We ran PBEsol on SnPtCa2 (P4/mmm, no. 123) and found that its shear modulus (Hill average) is 27.35 GPa, its Young's modulus (Hill average) is 70.05 GPa, its elastic constant C11 is 79.54 GPa, its elastic constant C12 is 37.70 GPa, its elastic constant C13 is 39.62 GPa and its elastic constant C33 is 86.82 GPa.

We ran r2SCAN on NbNaSe3 (R-3, no. 148) and found that its volume is 26.2 Å³/atom.

We ran SevenNet-0 (machine-learned potential) on Pt6MoTa (P-6m2, no. 187) and found that its elastic constant C44 is 46.01 GPa, its Poisson's ratio (Hill average) is 0.410, its longitudinal speed of sound in a polycrystal is 3.982 km/s, its transverse speed of sound in a polycrystal is 1.552 km/s and its elastic Debye temperature is 208.6 K.

When In3BN2P2 (P-4m2, no. 115) is calculated with LDA (remark: doubtful: it includes the strain energy of another functional's geometry), the energy of formation is -0.04 eV/atom.

We ran SCAN+rVV10 on alpha-NiS and found that its volume is 12.9 Å³/atom. When it is measured, the volume is 13.71 Å³/atom (300 K, diffraction).

We ran LDA on BiBaAsO6 (P312, no. 149) and found that its energy of formation is -1.84 eV/atom.

When AgAcOSe (P4/nmm, no. 129) (+1.5% (110) biaxial strain) is calculated with r2SCAN+D3(BJ), the lowest optical phonon at the zone centre (negative if imaginary) is 40.13 cm⁻¹, the mean electronic relative permittivity is 6.349 and the long-wavelength refractive index (mean over directions) is 2.520.

When Rh7Ta (Fm-3m, no. 225) is calculated with OFR2, the energy of formation is -0.27 eV/atom.

When AlMnF5 (Immm, no. 71) is calculated with r2SCAN (remark: without LO-TO splitting), the top optical phonon is 677 cm-1.

When delafossite PdRhO2 (-3% axial strain in the [11-20] direction) is calculated with AM05, the lowest optical phonon at the zone centre (negative if imaginary) is 139.3 cm⁻¹.

When CdGeIn4O8 (R3m, no. 160) is calculated with PBEsol, the lowest optical phonon at the zone centre (negative if imaginary) is 81.02 cm⁻¹.

When zincblende ZnSe (-3% axial strain in the [111] direction) is calculated with PBEsol (remark: without LO-TO splitting), the top optical phonon is 218 cm-1. In experiments on unstrained ZnSe (zinc blende, F-43m), the highest zone-centre phonon is 205 cm⁻¹ (powder, 300 K, Raman scattering).

When VTiGe2Si2 (C2, no. 5) (lattice fixed to that of TiNbGe2Si2) is calculated with r2SCAN, the phonon-limited resistivity at 300 K is 24.6 μΩ cm.

We ran PET-OMAD-S (machine-learned potential) on Cu8Ag (I4/mmm, no. 139) (+2.4% (001) biaxial strain) and found that its volume is 12.0 Å³/atom.

When MgZr2ScN (P4/mmm, no. 123) is calculated with HSE06, the bulk modulus is 124 GPa.

We ran optB88-vdW on TaNb3 (P2/m) and found that its lowest optical phonon at the zone centre (negative if imaginary) is 96.09 cm⁻¹.

We ran PBEsol on CdCa2O3 (Immm, no. 71) (remark: without LO-TO splitting) and found that its top optical phonon is 410 cm-1.

We ran rVV10 on Y2MgTe4 (R-3m, no. 166) and found that its hole mass (harmonic mean over directions) is 0.589 m_e, its shear modulus (Hill average) is 17.47 GPa, its Young's modulus (Hill average) is 44.20 GPa, its elastic constant C11 is 66.14 GPa and its elastic constant C12 is 19.79 GPa.

We ran PET-OMAD-S (machine-learned potential) on Zn3Hg4Se2Te5 (R3m, no. 160) (+1.6% (11-20) biaxial strain) and found that its energy relative to the unstrained cell is 3.668 meV/atom and its mean in-plane stress, positive in tension is 1.206 GPa.

When Al2InP2As (Imm2, no. 44) is calculated with r2SCAN (remark: without LO-TO splitting), the top optical phonon is 435 cm-1.

We ran r2SCAN on CsAuH2 (R-3m) (remark: doubtful: it relaxed to a cell whose proportions differ from the given one's by over 8%) and found that its computed band gap is 3.41 eV.

When Bi2In2Se5 (P-3m1, no. 164) (-4.5% (0001) biaxial strain) is calculated with LDA, the energy relative to the unstrained cell is 26.65 meV/atom and the mean in-plane stress, positive in tension is -3.195 GPa.

We ran SOGGA on Ga4As2BiP (I-4, no. 82) and found that its volume is 23.6 Å³/atom.

We ran HSE06 on orthorhombic PtSi (Pnma) (+2.25% shear strain between [010] and [100]) and found that its density of states within about 0.2 eV of the Fermi level is 0.180 states/eV per atom, its energy relative to the unstrained cell is 1.307 meV/atom and its shear stress is 1.323 GPa.

When Bi3SbSeTe5 (Cm, no. 8) is calculated with r2SCAN+D3(BJ), the volume is 33.5 Å³/atom.

When Pt2CuAl (Pmmm) is calculated with MACE-MPA-0 (machine-learned potential), the shear modulus (Hill average) is 70.70 GPa, the Young's modulus (Hill average) is 190.4 GPa, the Poisson's ratio (Hill average) is 0.346, the longitudinal speed of sound in a polycrystal is 4.607 km/s, the transverse speed of sound in a polycrystal is 2.234 km/s and the elastic Debye temperature is 309.5 K.

When KRbAg2O4 (Amm2) (at 5 GPa) is calculated with AM05, the volume is 16.8 Å³/atom.

We ran PBEsol on ZrNb3C2N2 (Pmmm) and found that its volume is 11.1 Å³/atom.

We ran r2SCAN on Cd3ZnSeTe3 (R3m, no. 160) and found that its volume is 32.0 Å³/atom.

We ran PBEsol on NiB (Pnma, no. 62) and found that its energy of formation is -0.30 eV/atom. In the lab, NiB (orthorhombic, Cmcm) shows a formation enthalpy of -46.4 kJ/mol (298 K).

When CoBr3 (C2/m, no. 12) is calculated with HSE06, the computed smallest direct gap is 2.623 eV.

We ran optB88-vdW on WGe2 (I4/mmm, no. 139) (-0.5% axial strain in the [110] direction) and found that its volume is 15.8 Å³/atom.